Be3Cd2Si5P10 in C2 / PBE / D_calc: 3.12 g/cm³ / E_coh: 3.79 eV/atom
AgLaO2 in P63/mmc / r²SCAN / mean atomic volume: 19 A^3/atom
AlAcSnBr8 in I-4 / optB86b-vdW / magnetic moment per atom: 0.0 μ_B/atom
BeBa3O3Te in R-3c / PBE / D_calc: 5.23 g/cm³ / energy relative to competing phases: 66 meV per atom / E_coh: 5.01 eV/atom
U2GeN2 in P-3m1 / PBE / mean atomic volume: 17 A^3/atom
Y2CI in P-3m1 / r2SCAN+rVV10 / maximum local moment m_max: 0.02 μB / spontaneous magnetization: 0.02 T / absolute DOS spin polarization at EF: 7 %
Cs3SbS4 in I-43m / r²SCAN / mean atomic volume: 38 A^3/atom; vs expt.: Cs3SbS4 (Pnma): volume = 36.21 Å³/atom (298 K, diffraction)
OsBeCa2N4 in I-4, no spin / r2SCAN+rVV10 / bulk elastic modulus: 131 GPa
CoMn2Mg in P4/mmm / PBE / D_calc: 5.94 g/cm³ / energy relative to competing phases: 278 meV per atom / E_coh: 3.33 eV/atom / density of states at the Fermi energy: 0.60 per eV per atom
ThSrBaO4 in Pmc21 / r²SCAN / magnetic moment per atom: 0.0 μ_B/atom
NiMn2(BO3)2 in P21212 / a study of an altermagnet's splitting in HSE06 (with r2SCAN's k-mesh correction) (remark: from a coarse k-mesh) / average altermagnetic splitting ⟨ΔE⟩ from HSE06: 0.070 eV
SnCoZr in P-62m, double counting: fixed, kelvin: 600 / PBEsol+DMFT at 600 K with a fixed double counting, paramagnetic / DMFT gap in the paramagnetic phase: 0.0 eV / mass renormalisation factor within DMFT: 1.3 / linear specific-heat coefficient γ (DMFT, per f.u.): 2.8 mJ/(mol K²) / largest long-time local moment (z component, paramagnetic DMFT): 0.2 μB / maximum root-mean-square z component of the instantaneous local moment in DMFT: 1.45 μB
CrGe3O8 in Cmmm / r²SCAN / D_calc: 5.89 g/cm³ / energy relative to competing phases: 25 meV per atom / E_coh: 5.04 eV/atom
Nb3Cs2Cl9 in C2/m / r2SCAN+rVV10 / D_calc: 3.69 g/cm³ / energy relative to competing phases: -13 meV per atom / E_coh: 4.26 eV/atom
In6Pt2Pd3 in P4/mmm / PBE / heat of formation: -0.4 eV/atom
Ni3CeSi2 in Cmmm / r²SCAN / D_calc: 7.44 g/cm³ / energy relative to competing phases: 58 meV per atom / E_coh: 5.21 eV/atom / density of states at the Fermi energy: 0.77 per eV per atom